- antimony (R-3m, no. 166), started as P21/m: LDA mean atomic volume 28.8 A^3/atom; vs experimental value: Sb (Pm-3m): volume 31.55 Å³/atom (diffraction)